Simulation summary

Pb3Sn3S5Se (space group Cm) was studied in GGA-PBEsol, where its energy of formation equals -0.51 eV per atom. Within optB88-vdW, Ta3Ge4Si2 (space group C2) (remark: doubtful: it includes the strain energy of another functional's geometry) is found to have an energy of formation of -0.13 eV per atom. Mn2AgAl (space group P4/mmm) was studied in LDA (remark: not the ground state), where its energy of formation equals 0.23 eV per atom. ordered Mg0.25Zn0.25Cd0.5O (space group Cmc21) was studied in MACE-MPA-0 (machine-learned potential), where its energy of formation equals -1.65 eV per atom. Th2FeReB8 (space group Amm2) was studied in PET-OMat-S (machine-learned potential), where its energy of formation equals -0.53 eV per atom. Within GGA-PBEsol, InBP2 (space group R3m) is found to have an energy of formation of 0.13 eV per atom. Within r²SCAN, ordered Cs0.5K0.5Cl (space group Cmcm) is found to have an energy of formation of -2.19 eV per atom. ordered Sn0.25Ge0.5Si0.25O2 (space group P2) was studied in GGA-PBEsol, where its energy of formation equals -1.95 eV per atom. Within LDA, Cs2Pd3S4 (space group Fmmm) (remark: doubtful: it includes the strain energy of another functional's geometry) is found to have an energy of formation of -0.87 eV per atom. Within PBE+D4, a 2D sheet of Ga6Se3TeS2 (remark: doubtful: it includes the strain energy of another functional's geometry) is found to have an energy of formation of -0.49 eV per atom. PdSi (palladium monosilicide) (space group P213) was studied in r²SCAN (remark: doubtful: it includes the strain energy of another functional's geometry), where its energy of formation equals -0.30 eV per atom. In the lab, PdSi (Pnma) shows a formation enthalpy of -57.8 kJ/mol. anhydrite II (calcium sulphate) was studied in r²SCAN, where its energy of formation equals -2.40 eV per atom. As measured, it has a formation enthalpy of -1434 kJ/mol, or -2.477 eV/atom (high-temperature oxide melt solution calorimetry). ordered HgSe0.25Te0.5S0.25 (space group Pm) was studied in LDA (remark: doubtful: it includes the strain energy of another functional's geometry), where its energy of formation equals -0.19 eV per atom. rock salt tantalum monocarbide was studied in r²SCAN, where its energy of formation equals -0.73 eV per atom. Experiment gives it a formation enthalpy of -142.7 kJ/mol (298.15 K). ordered Ba0.5Sr0.5TiO3 (space group P4mm) was studied in GGA-PBE, where its energy of formation equals -3.12 eV per atom. Within GGA-PBE, LaFe2Ir2As12 (space group C2/m) is found to have an energy of formation of -0.46 eV per atom. Within GGA-PBE, GeSe2 (germanium(IV) selenide) (space group Fdd2) is found to have an energy of formation of -0.27 eV per atom. In the lab, GeSe2 (phase not stated) shows a formation enthalpy of -90 kJ/mol (298 K). Within LDA, Na6ZnSe2S2 (space group Cmc21) (remark: doubtful: it includes the strain energy of another functional's geometry) is found to have an energy of formation of -1.07 eV per atom. Within optB88-vdW, Bi4Te3SSe2 (space group Pm) is found to have an energy of formation of -0.34 eV per atom. Bi2Sb4Te9 (space group C2/m) was studied in LDA (remark: doubtful: it includes the strain energy of another functional's geometry), where its energy of formation equals -0.15 eV per atom. Within GGA-PBE, CsRbScInF6 (space group F-43m) is found to have an energy of formation of -3.04 eV per atom. Within GGA-PBEsol, ordered Sn0.5Ge0.5Si4Pb (space group Cm) is found to have an energy of formation of 0.25 eV per atom. TaWS4 (space group Cm) was studied in MS2 (remark: doubtful: it includes the strain energy of another functional's geometry), where its energy of formation equals -0.95 eV per atom. Within GGA-PBEsol, WC-type chromium monocarbide is found to have an energy of formation of -0.14 eV per atom. olivine-type Mg2SnS4 was studied in r²SCAN (remark: doubtful: it includes the strain energy of another functional's geometry), where its energy of formation equals -1.17 eV per atom. Within PBE+D3(BJ), AgSbS3 (space group C2/m) (remark: doubtful: it relaxed to a cell whose proportions differ from the given one's by over 8%) is found to have an energy of formation of -0.03 eV per atom. ordered Ta0.5Nb0.5P (space group Pc) was studied in r²SCAN, where its energy of formation equals -1.06 eV per atom. Within optB88-vdW, ordered W0.5Mo0.5Se0.5Te1.5 (space group Imm2) is found to have an energy of formation of -0.23 eV per atom. Within PET-OMat-S (machine-learned potential), In4BrClI2 (space group Cm) is found to have an energy of formation of -0.73 eV per atom. ordered HgS0.5Te0.5 (space group R3m) was studied in MACE-MPA-0 (machine-learned potential), where its energy of formation equals -0.13 eV per atom. Within GGA-PBE, ordered InBr0.25Cl0.75 (space group Cm) is found to have an energy of formation of -0.83 eV per atom. Within GGA-PBE, beta-lithium sulphate is found to have an energy of formation of -1.81 eV per atom. Measurements on it find a formation enthalpy of -343.33 kcal/mol (β).